First-principles data

Ti2SiGeN4O2 in No. 1 (+1% isotropic strain within the (001) plane) was studied in GGA-PBEsol, where its mean atomic volume equals 15.0 Å³/atom.
Experimentally, LaCo5 (P6/mmm) at ambient pressure has a volume of 14.96 Å³/atom (diffraction). CaCu5-type LaCo5 in P6/mmm (at 3 GPa) was studied in GGA-PBEsol, where its mean atomic volume equals 13.5 Å³/atom.
In experiments on ZnTe (F-43m), the volume is 28.08 Å³/atom (diffraction). ZnTe in F-43m was studied in LDA, where its mean atomic volume equals 27.9 Å³/atom.
L10 CuNi in No. 123 (+2% uniaxial deformation along [100]) was studied in GGA-PBE, where its mean atomic volume equals 11.6 Å³/atom.
Pb3SSe2 in Immm was studied in SevenNet-0 (machine-learned potential), where its mean atomic volume equals 29.1 Å³/atom.
Zn5S2Se2Te in No. 160 was studied in Stillinger-Weber (force field), where its mean atomic volume equals 22.9 Å³/atom.
MgHgSe2 in P3m1 was studied in SevenNet-l3i5 (machine-learned potential), where its mean atomic volume equals 29.0 Å³/atom.
Within GGA-PBE, ordered Sn0.2Si0.8C in No. 156 is found to have a mean atomic volume of 11.6 Å³/atom.
ordered NiP0.5As0.5 in No. 38 (+1.5% uniaxial deformation along [010]) was studied in PET-OMat-S (machine-learned potential), where its mean atomic volume equals 13.5 Å³/atom.
Within optB88-vdW, AlNbC2 in No. 186 is found to have a mean atomic volume of 13.3 Å³/atom.
LaZr3Si4 in No. 6 (-1.5% isotropic strain within the (001) plane) was studied in GGA-PBE, where its mean atomic volume equals 19.4 Å³/atom.
Within PET-MAD-S 1.6 (machine-learned potential), RuSeTe in No. 31 is found to have a mean atomic volume of 20.8 Å³/atom.
ordered Hf0.25Zr0.75O2 in No. 115 was studied in GGA-PBEsol, where its mean atomic volume equals 11.0 Å³/atom.
Within r²SCAN, ordered Zr0.375Ti0.625Si in No. 25 (at 4 GPa) is found to have a mean atomic volume of 15.5 Å³/atom.
CdI2-type HfSe2 was studied in PBE+D3(BJ), where its mean atomic volume equals 24.2 Å³/atom.
Within PBE+D3(BJ), NbMoSe2Te2 in P-6m2 is found to have a mean atomic volume of 22.3 Å³/atom.
In experiments on CoFe (Pm-3m), the volume is 11.66 Å³/atom (diffraction). CoFe in No. 13 was studied in LDA, where its mean atomic volume equals 10.4 Å³/atom.
Within rSCAN, GaAlP2 in P-4m2 (+1% biaxial strain in the (001) plane) is found to have a mean atomic volume of 20.7 Å³/atom.
Ba2FeNbO6 in No. 38 (-0.8% isotropic strain within the (001) plane) was studied in GGA-PBE, where its mean atomic volume equals 13.5 Å³/atom.
Within GGA-PBE, Mn3Fe3Sn2 in No. 187 (-1.5% isotropic strain within the (0001) plane) is found to have a mean atomic volume of 13.6 Å³/atom.
PtCo2NiSi8 in R3m was studied in PET-OMat-S (machine-learned potential), where its mean atomic volume equals 13.8 Å³/atom.
Within Tersoff (force field), ordered Ge0.25Si0.75 in No. 156 (+1% isotropic strain within the (10-10) plane) is found to have a mean atomic volume of 20.9 Å³/atom.
Within MACE-MPA-0 (machine-learned potential), GaAlAsSb in Pmm2 is found to have a mean atomic volume of 26.5 Å³/atom.
Within LAK, PbIn in No. 166 is found to have a mean atomic volume of 32.6 Å³/atom.